DyRh2Si2 (I4/mmm): calculated and measured properties

### Lattice constant c
| source | value | notes |
|---|---|---|
| GGA-PBEsol | 9.908 Å | calculated |
| measured | 9.9 Å | - |

### Lattice constant a
| source | value | notes |
|---|---|---|
| GGA-PBEsol | 4.018 Å | calculated |
| measured | 4.022 Å | - |